Within PET-OMAD-S (machine-learned potential), Nb₆PtAl in Pm3̄ is found to have a mean atomic volume of 16.9 A^3/atom.
Hf₆Fe₁₆Si₇ in Fm3̄m was studied in PBE, where its mean atomic volume equals 12.7 A^3/atom.
GeO2 in I-4m2 was studied in PBE+D3(BJ), where its mean atomic volume equals 17.0 A^3/atom. As measured, GeO2 (P42/mnm) has a volume of 9.26 Å³/atom (diffraction).
Within PBEsol, perovskite potassium trifluoromagnesate in Pm3̄m is found to have a mean atomic volume of 12.7 A^3/atom. Experimentally, it has a volume of 12.70 Å³/atom (diffraction).
La₂FeScO₆ in R3̄ (-3% uniaxial strain along [0001]) was studied in PBE (remark: doubtful: the run may have ended in a false, metastable or unconverged electronic or spin state), where its mean atomic volume equals 12.1 A^3/atom.
TlSe-type thallium indium sulfide in I4/mcm was studied in PBEsol, where its mean atomic volume equals 24.8 A^3/atom. Experiment gives TlInS2 (P63/mmc) a volume of 23.63 Å³/atom (diffraction).
Within r2SCAN, SnPbGe2 in Pmn21 (-2% biaxial strain in the (001) plane) is found to have a mean atomic volume of 29.6 A^3/atom.
Within PBE, Tl₆PSbO₆ in Cm is found to have a mean atomic volume of 25.0 A^3/atom.
Within PET-OMat-S (machine-learned potential), GeSi14C in P3m1 (-0.8% uniaxial strain along [11-20]) is found to have a mean atomic volume of 19.2 A^3/atom.
SnSi₃Ge₄ in R3m (-1.5% biaxial strain in the (0001) plane) was studied in GFN1-xTB (tight binding), where its mean atomic volume equals 23.8 A^3/atom.
Within PBEsol, Hf₃TiW₈ in R3m (-1.6% uniaxial strain along [0001]) is found to have a mean atomic volume of 17.6 A^3/atom.
Within PET-OMat-S+D3(BJ) (machine-learned potential), YLaCl₆ in P6̄ (+1% biaxial strain in the (0001) plane) is found to have a mean atomic volume of 24.9 A^3/atom.
Within SevenNet-0 (machine-learned potential), NaLiSn₄O₆ in P3̄m1 is found to have a mean atomic volume of 15.3 A^3/atom.
Within PBEsol, Ru₄GeSi₃ in R3 (+2.4% biaxial strain in the (11-20) plane) is found to have a mean atomic volume of 13.6 A^3/atom.
TaNbN2 in Imm2 (+1.5% biaxial strain in the (001) plane) was studied in PBEsol, where its mean atomic volume equals 10.9 A^3/atom.
GaAlO₃ in R3c (at 2.5 GPa) was studied in PBEsol, where its mean atomic volume equals 9.0 A^3/atom.